Computed values

## SnReSe4 in P3m1, pressurized to 2 GPa
rev-vdW-DF2 results
average volume per atom: 22.4 A^3/atom

## Ga in Cmce, under biaxial strain of -1.2% in the (001) plane
PBEsol results
average volume per atom: 19.1 A^3/atom
observed: unstrained Ga (Cmce): volume = 19.47 Å³/atom (diffraction)

## NbTaC2 in P4/mmm
LAK results
average volume per atom: 11.5 A^3/atom

## CuSe2 in Pa-3
LDA results
average volume per atom: 17.9 A^3/atom
observed: CuSe2 (Pnnm): volume = 20.40 Å³/atom (diffraction)

## PtS2 in P-3m1
PBE+D3(BJ) results
average volume per atom: 17.3 A^3/atom
observed: volume = 18.26 Å³/atom (diffraction)

## cubic SrSnO3
PBEsol results
average volume per atom: 13.9 A^3/atom
observed: SrSnO3 (Pnma): volume = 13.07 Å³/atom (diffraction)

## WAg in Cmmm
r2SCAN results
average volume per atom: 16.6 A^3/atom

## AgWO3 in Pm-3m
r2SCAN results
average volume per atom: 11.9 A^3/atom

## Ru5Rh in Pmm2, +3% uniaxial strain along [100]
PET-OMAD-S (machine-learned potential) results
average volume per atom: 13.5 A^3/atom

## Li2Br3 in R-3c, pressurized to 2 GPa
PBEsol results
average volume per atom: 20.9 A^3/atom

## In3As2Sb in Imm2
PBEsol results
average volume per atom: 30.1 A^3/atom

## Ga5AlP6 in Pm
GFN1-xTB (tight binding) results
average volume per atom: 22.3 A^3/atom

## vacancy-ordered double perovskite Rb2SnCl6, -3% uniaxial deformation along [110]
PBEsol results
average volume per atom: 28.2 A^3/atom
observed: unstrained Rb2SnCl6 (Fm-3m): volume = 28.94 Å³/atom (diffraction)

## GeBi2Se2Te2 in Imm2
PBEsol results
average volume per atom: 30.3 A^3/atom

## RuCoNi2Al5 in Pmm2
PBEsol results
average volume per atom: 14.8 A^3/atom

## SrCa2F6 in I4/mmm, -1.5% uniaxial deformation along [100]
PBEsol results
average volume per atom: 14.1 A^3/atom